Simulation summary

RbGeBr<sub>3</sub> [No. 160] by r2SCAN+rVV10 shifted to the HSE06 gap -> long-wavelength index of refraction 2.35, clamped-ion dielectric permittivity ε(∞) 5.50, refractive index at 589 nm 2.64, birefringence Δn at long wavelengths 0.002, refractive-index anisotropy at 589 nm 0.033, E<sub>onset</sub> (direct absorption, α = 1/μm) 1.36 eV
Pa<sub>7</sub>Tl [No. 225] by DFT (r2SCAN) -> partial DOS of Pa 6d states at E<sub>F</sub> per eV and Pa atom 0.51, partial DOS of Pa 5f states at E<sub>F</sub> per eV and Pa atom 1.21, partial DOS of Tl 6s states at E<sub>F</sub> per eV and Tl atom 0.012, partial DOS of Tl 6p states at E<sub>F</sub> per eV and Tl atom 0.37
AlTiVO6 [P42nm] by DFT (r2SCAN) -> occupation n_3p per Al atom 0.6, occupied Al 3p band centre relative to the VBM -4.63 eV, occupation n_3d per Ti atom 1.9, occupied Ti 3d band centre relative to the VBM -3.78 eV, occupation n_3d per V atom 2.8, occupied V 3d band centre relative to the VBM -4.26 eV
tetrabasic lead sulfate (Pb<sub>5</sub>O<sub>4</sub>(SO<sub>4</sub>)) by DFT (r2SCAN) -> incompressibility 29 GPa
PbCl<sub>3</sub>F<sub>4</sub> [No. 2] by r2SCAN+rVV10 -> avg. Bader charge (Pb) 2.48 e, avg. Bader charge (Cl) 0.03 e, avg. Bader charge (F) -0.64 e
Ti<sub>4</sub>Ni<sub>3</sub>Ga [No. 166] by DFT (r2SCAN) -> partial DOS of Ti 3d states at E<sub>F</sub> per eV and Ti atom 1.38, partial DOS of Ni 3d states at E<sub>F</sub> per eV and Ni atom 0.66, partial DOS of Ga 4s states at E<sub>F</sub> per eV and Ga atom 0.030, partial DOS of Ga 4p states at E<sub>F</sub> per eV and Ga atom 0.24
La<sub>2</sub>RuAl [No. 185] by DFT (r2SCAN) -> reflectance at a wavelength of 450 nm 55 %, reflectance at a wavelength of 550 nm 53 %, reflectance at a wavelength of 633 nm 52 %, reflectance at a wavelength of 650 nm 52 %
Na<sub>2</sub>AuP [No. 63] by DFT (r2SCAN) -> enthalpy of formation -0.57 eV per atom
C<sub>10</sub>H<sub>4</sub>F<sub>2</sub> [No. 14] by hybrid DFT (HSE06) -> calculated direct band gap 3.68 eV, calculated band-gap energy (incl. SOC) 3.68 eV
Pd<sub>2</sub>Te<sub>3</sub> [No. 63] by r2SCAN+rVV10 -> avg. Bader charge (Pd) -0.12 e, avg. Bader charge (Te) 0.08 e
WFeB<sub>2</sub> [No. 38] by DFT (r2SCAN) -> σ<sub>abs</sub>/V for a small spherical nanoparticle in water at λ = 400–700 nm 15 μm²/μm³, σ<sub>abs</sub>/V for a small spherical nanoparticle in water at λ = 700–1350 nm 4.2 μm²/μm³
VGe2 [I4/mmm] by DFT (r2SCAN) -> reflectance dip wavelength 660 nm, reflectance at the dip 50 %
Sc<sub>3</sub>Ir<sub>4</sub>Si<sub>4</sub> [No. 71] by DFT (r2SCAN) -> σ<sub>abs</sub>/V for a small spherical nanoparticle in water at λ = 400–700 nm 13 μm²/μm³, σ<sub>abs</sub>/V for a small spherical nanoparticle in water at λ = 700–1350 nm 5.6 μm²/μm³
Pd<sub>6</sub>Zn<sub>2</sub>Si [No. 189] by DFT (r2SCAN) -> incompressibility 163 GPa
Li<sub>2</sub>BeSiO<sub>4</sub> [No. 20] by DFT (r2SCAN) -> mean atomic volume 9.0 Å3/atom [observed: Li2BeSiO4 (Pc): volume 8.88 Å³/atom (diffraction)]
Sr<sub>7</sub>Y<sub>6</sub>F<sub>31</sub> [No. 146] by r2SCAN shifted to the HSE06 gap -> n<sub>o</sub>(589 nm) 1.85, refractive index n in the crystallographic c direction at λ = 589 nm 1.61
CsK<sub>2</sub>VBr<sub>8</sub> [No. 10] by r2SCAN+rVV10 -> mean atomic volume 31.0 Å3/atom
Ca2Ni7GaP3 [I-4m2] by DFT (r2SCAN) -> rigidity modulus 59.3 GPa, Young's modulus 156 GPa, Poisson's coefficient ν 0.32, density ρ 6.08 g/cc, bulk modulus 140 GPa, universal anisotropy 0.95
BaRh2InGa [P4/nmm] by DFT (r2SCAN) -> lightness in the CIE L*a*b* color space 79, redness (a*) 2, b* coordinate in CIELAB colour space 1, chroma C* 2
MnAu<sub>4</sub> [No. 71] by DFT (r2SCAN) -> zz component of the Mn electric-field-gradient tensor in its principal axis system -0.62 ×10²¹ V/m², EFG asymmetry parameter η at the Mn site 0.24, abs(C<sub>Q</sub>) for Mn 4.93 MHz, highest NQR transition frequency for Mn 1.46 MHz
Ba3CoSb2O9 [P63/mmc] by r2SCAN+U -> rate of change of the band gap with pressure 8.9 meV/GPa, calculated V(dE_g/dV) -1.02 eV, calculated volume deformation potential of the minimum direct band gap -0.99 eV, volume scaling exponent of the magnetic moment 0.02, bulk modulus 114 GPa
Na<sub>2</sub>Sr<sub>3</sub>PaSe<sub>6</sub> [No. 12] by r2SCAN+rVV10 -> abs(m<sub>spin</sub>) on Pa (SOC) 0.91 μB, total spin moment (SOC included) 0.93 μB per formula unit
Sc<sub>4</sub>PdC<sub>2</sub> [No. 63] by DFT (r2SCAN) -> saturation magnetization 0.15 T, Fermi-level spin polarization 50 %
C<sub>4</sub>H<sub>4</sub>MnN<sub>8</sub>O<sub>2</sub> [No. 14] by r2SCAN+rVV10 -> total magnetic moment per atom 0.00 μB per atom
YPt3Sb [I4mm] by DFT (r2SCAN) -> Pt–Sb nearest-neighbor distance 2.52 Å, Y–Pt nearest-neighbor distance 2.94 Å
Tl2HgPdF6 [Fm-3m] by DFT (r2SCAN) -> electron DOS mass m<sub>de</sub> 0.64 mₑ, effective conduction band density of states (300 K) 1.3e+19 per cm³, E(next same-spin CB) − E(lowest CB) 0.88 eV, hole mass 1.0 mₑ, hole DOS effective mass 2.2 mₑ, valence-band effective DOS at 300 K 8.1e+19 per cm³
Ni14RhGe [Amm2] by DFT (r2SCAN) -> resistivity–mean free path product along the worst axis 12.3 ×10⁻¹⁶ Ω m², current spin polarization 42 %
C<sub>16</sub>H<sub>20</sub>N<sub>2</sub>O<sub>6</sub> [No. 2] by r2SCAN+rVV10 -> mean atomic volume 8.8 Å3/atom [observed: volume 9.45 Å³/atom (293 K, diffraction)]
VPt<sub>12</sub>Zn<sub>3</sub> [No. 123] by DFT (r2SCAN) -> shortest Pt–Pt bond length 2.72 Å, V–Pt nearest-neighbor distance 2.72 Å, Pt–Zn nearest-neighbor distance 2.73 Å
Rb2NaUTe4 [P2/m] by r2SCAN+rVV10 -> energy offset ΔE to the next same-spin valence band 0.07 eV
Sc<sub>6</sub>Pt<sub>2</sub>S [No. 14] by DFT (r2SCAN) -> plasma frequency 1.70 eV, root-mean-square Fermi velocity 1.69 ×10⁵ m/s, ρλ 31.8 ×10⁻¹⁶ Ω m², smallest principal plasma frequency 1.38 eV, max. plasma freq. 1.95 eV, resistivity–mean free path product along the best axis 26.2 ×10⁻¹⁶ Ω m²
La3Ni2As2N3 [I4/mmm] by DFT (r2SCAN) -> reflectance dip wavelength 720 nm, reflectance at the dip 24 %